Task: estimate the r2SCAN result for orthorhombic cerium metal in No. 63 (remark: metallic, and in good metals electrons carry most of the heat).
Answer: bulk over shear modulus 1.25, longitudinal sound speed 3.21 km/s, transverse sound speed 2.00 km/s, mean sound speed 2.20 km/s, Debye temperature 223 K and minimum lattice thermal conductivity 0.46 W/(m K)
Measurements on Ce (Fm-3m) find a longitudinal speed of sound of 2.33 km/s and a transverse speed of sound of 1.33 km/s (at room temperature, by ultrasonic measurement, on a cast polycrystal). Measurements on Ce (fcc, Fm-3m) find a Debye temperature of 138 K.

Q: What does r2SCAN give for monoclinic Ta$_{2}$O$_{3}$(SeO$_{3}$)$_{2}$ in No. 14?
A: The bulk over shear modulus is 1.79, the longitudinal sound speed is 4.42 km/s, the transverse sound speed is 2.50 km/s, the mean sound speed is 2.78 km/s, the Debye temperature is 339 K and the minimum lattice thermal conductivity is 0.88 W/(m K).

Task: estimate the r2SCAN result for NaFe$_{4}$Sb$_{12}$ skutterudite (remark: metallic, and in good metals electrons carry most of the heat).
Answer: bulk over shear modulus 1.39, longitudinal sound speed 4.38 km/s, transverse sound speed 2.65 km/s, mean sound speed 2.93 km/s, Debye temperature 307 K and minimum lattice thermal conductivity 0.67 W/(m K)

Q: What does r2SCAN give for orthorhombic ruthenium ditelluride?
A: The bulk over shear modulus is 1.52, the longitudinal sound speed is 5.03 km/s, the transverse sound speed is 2.98 km/s, the mean sound speed is 3.30 km/s, the Debye temperature is 345 K and the minimum lattice thermal conductivity is 0.75 W/(m K).

Task: estimate the r2SCAN result for Nb2RuPd in P4/mmm (remark: metallic, and in good metals electrons carry most of the heat).
Answer: bulk over shear modulus 2.91, longitudinal sound speed 5.50 km/s, transverse sound speed 2.67 km/s, mean sound speed 3.00 km/s, Debye temperature 354 K and minimum lattice thermal conductivity 0.95 W/(m K)

Q: What does r2SCAN give for CaAg4Al in Cmmm (remark: metallic, and in good metals electrons carry most of the heat)?
A: The bulk over shear modulus is 2.57, the longitudinal sound speed is 4.14 km/s, the transverse sound speed is 2.10 km/s, the mean sound speed is 2.35 km/s, the Debye temperature is 258 K and the minimum lattice thermal conductivity is 0.63 W/(m K).

Q: What does r2SCAN give for tetragonal Zr$_{2}$AuAl in No. 123 (remark: metallic, and in good metals electrons carry most of the heat)?
A: The bulk over shear modulus is 2.86, the longitudinal sound speed is 4.53 km/s, the transverse sound speed is 2.21 km/s, the mean sound speed is 2.48 km/s, the Debye temperature is 276 K and the minimum lattice thermal conductivity is 0.69 W/(m K).

Q: What does r2SCAN give for tetragonal Ba$_{3}$LaO$_{4}$ in No. 139 (remark: metallic, and in good metals electrons carry most of the heat)?
A: The bulk over shear modulus is 2.12, the longitudinal sound speed is 4.69 km/s, the transverse sound speed is 2.52 km/s, the mean sound speed is 2.82 km/s, the Debye temperature is 309 K and the minimum lattice thermal conductivity is 0.73 W/(m K).